Calculations on PrNiP [P6$_3$/mmc] with r2SCAN meta-GGA yield a mean atomic volume of 18.6 A^3/atom. Calculations on Sr$_3$CuNb$_2$O$_9$ [C2/m] with r2SCAN meta-GGA yield a heat of formation of -2.87 eV per atom. Calculations on MnTaO$_4$ [P$\bar{1}$] (temperature: 300, grain: 20) with Boltzmann equation in PET-OMat, on a structure that the potential relaxed and DFT didn't yield an average phonon linewidth as a percentage of frequency at 300 K from a BTE calculation with a machine learning potential (MLP) of 1.72 %, an off-diagonal fraction κ$_{OD}$/κ$_L$ at 300 K (phonon Boltzmann transport, MLFF) of 4.73 %, a four-phonon scattering rate normalized to the total rate for heat-carrying phonons at 300 K (BTE with MLP force constants) of 3.6 % and a phonon mean free path at which the normalized cumulative κ$_L$ reaches 0.5 (BTE with an MLFF, T = 300 K) of 35.2 nm. With ensemble Monte Carlo (on r2SCAN's valleys corrected by HSE06, with an input set by hand), we obtain for CuAlSeS [I2$_1$2$_1$2$_1$] (bands: hse06, direction: fastest, kelvin: 300, field: 100, length: 50, height: 0.93) (remark: with an input chosen by hand) an electron v$_d$,max of 1.67 10⁷ cm/s, an electric field to reach 90% of the maximum electron drift velocity of 44 kV/cm, a field E$_p$ at the maximum of the electron velocity-field characteristic of 65 kV/cm, a drop in electron drift velocity from its peak to its value at twice the peak field of 23 %, an electron drift velocity under an applied field of 100 kV/cm of 1.47 10⁷ cm/s and an electron ⟨E⟩ at 100 kV/cm of 0.518 eV. With r2SCAN+rVV10, we obtain for BiPtSe [P2$_1$3] a density of 11.80 g/cm³, an energy above the convex hull of competing phases of -32 meV per atom, a crystal binding energy relative to isolated atoms of 4.15 eV per atom and a total density of states (TDOS) at E$_F$ of 0.465 per eV per atom. With optB86b-vdW, we obtain for NOCl [P21/m] a net magnetization of 0.00 μB/atom. With r2SCAN meta-GGA, we obtain for La$_3$SiN [Pnma] a density of 6.03 g/cm³, an energy above the convex hull of competing phases of 22 meV per atom, a crystal binding energy relative to isolated atoms of 5.21 eV per atom and a total density of states (TDOS) at E$_F$ of 0.82 per eV per atom. With r2SCAN meta-GGA, we obtain for Ti8N5 [R-3m] a compression modulus of 212 GPa. With r2SCAN meta-GGA, we obtain for low-temperature Ru$_2$Ge$_3$ a net magnetization of 0.00 μB/atom. With r2SCAN meta-GGA, we obtain for Ag8Al [P-31m] a calculated VBM–CBM gap of 0.00 eV. With r2SCAN meta-GGA, we obtain for Y3Ni4Ga4 [I-43m] a density of 6.75 g/cm³, an energy above the convex hull of competing phases of 51 meV per atom, a crystal binding energy relative to isolated atoms of 4.44 eV per atom and a total density of states (TDOS) at E$_F$ of 0.52 per eV per atom. With DFT (PBEsol), we obtain for Sr3In [P63/m] a mean atomic volume of 41.0 A^3/atom. Calculations on HfTi$_4$N$_4$ [C2/m] with r2SCAN meta-GGA yield a compression modulus of 233 GPa. With r2SCAN+rVV10, we obtain for BiGaSe3 [P21/m] a compression modulus of 25 GPa. With perturbation theory (r2SCAN), we obtain for CuMgAuSiTe4 [I-4] an ion-clamped dielectric constant passed to AMSET of 10.2. Calculations on Ti$_4$MoTe$_4$ [I4/m] with DFT (PBEsol) yield a compression modulus of 78 GPa. With r2SCAN+rVV10, we obtain for Hg$_2$GeSiP$_4$ [I$\bar{4}$] a mean atomic volume of 21.5 A^3/atom. With r2SCAN meta-GGA, we obtain for Rh$_7$Pd$_6$ [R$\bar{3}$m] a heat of formation of 0.24 eV per atom. With HSE06 hybrid DFT, we obtain for double perovskite La$_2$MgGeO$_6$ a calculated minimum direct band gap of 6.11 eV and a calculated SOC-corrected band gap of 5.98 eV. Calculations on the AgCdAlTe$_3$(010) surface [Cc] with r2SCAN meta-GGA yield an ionization potential (IP) of 5.05 eV. With r2SCAN meta-GGA, we obtain for MoGaGe [Fdd2] a shear modulus of elasticity of 104 GPa and a modulus of elasticity of 259 GPa. With r2SCAN with the gap of HSE06, with independent particles, we obtain for MgHfN$_2$ [R$\bar{3}$m] an extinction coefficient k of the film at 633 nm of 0.00 and a film refractive index at 633 nm of 2.71. Calculations on Sc$_2$SeS [P6$_3$/mmc] with r2SCAN meta-GGA yield a density of 4.41 g/cm³, a crystal binding energy relative to isolated atoms of 5.40 eV per atom and a total density of states (TDOS) at E$_F$ of 0.351 per eV per atom. With HSE06 hybrid DFT, we obtain for LaPdSbO$_6$ [P312] a calculated minimum direct band gap of 3.56 eV. With r2SCAN meta-GGA, we obtain for ThSb$_2$ [P4/nmm] a bulk resistivity at room temperature of 22.7 micro-ohm cm. With r2SCAN+rVV10, we obtain for Sb$_2$S$_3$ [P2$_1$/c] a mean atomic volume of 26.1 A^3/atom. In the lab, Sb2S3 (Pnma) shows a volume of 24.30 Å³/atom (diffraction). With r2SCAN meta-GGA, we obtain for UHf$_3$N$_4$ [R$\bar{3}$m] a width of the spectral range with hyperbolic behavior of 0.00 eV, a chroma of 10, a CIE L* of 83, a colour coordinate a* of -1, a b* of 9.7 and a lowest plasma energy E$_p$ over electric-field directions of 5.48 eV. Calculations on Mg3ZnSe4 [P-43m] with r2SCAN meta-GGA yield a lattice thermal conductivity κ$_a$ at 300 K from r2SCAN BTE calculations of 16.21 W/mK, a phonon thermal conductivity along b at 300 K from r²SCAN Boltzmann transport calculations of 16.21 W/mK, a κ$_{ph}$ ∥ c (300 K, BTE, r2SCAN) of 16.21 W/mK, a MFP below which phonons contribute 50% of κ$_{lat}$ at 300 K (r²SCAN, BTE) of 132.5 nm, an average lattice thermal conductivity κ$_L$ at 300 K without isotope scattering (Boltzmann transport equation, r2SCAN) of 17.37 W/mK and a four-phonon contribution to the total scattering rate of heat-carrying phonons at 300 K (BTE, r2SCAN) of 15.1 %. Calculations on K2NiF4-type Sr$_2$RuO$_4$ with r2SCAN meta-GGA yield a mean atomic volume of 13.7 A^3/atom. In experiments on Sr2RuO4 (I4/mmm), the volume is 13.55 Å³/atom (100 K, diffraction). Calculations on AsSe$_2$ [C2] with HSE06 hybrid DFT yield a calculated minimum direct band gap of 2.18 eV and a calculated SOC-corrected band gap of 1.93 eV. With HSEsol, we obtain for hexagonal ZnTe [P6$_3$mc] a mean atomic volume of 28.0 A^3/atom. When it is measured, the volume is 27.59 Å³/atom (diffraction). With r2SCAN meta-GGA, we obtain for Co$_9$Si$_4$B$_2$ [I$\bar{4}$2m] a density of 7.39 g/cm³, an energy above the convex hull of competing phases of -4 meV per atom, a crystal binding energy relative to isolated atoms of 5.25 eV per atom and a total density of states (TDOS) at E$_F$ of 0.28 per eV per atom.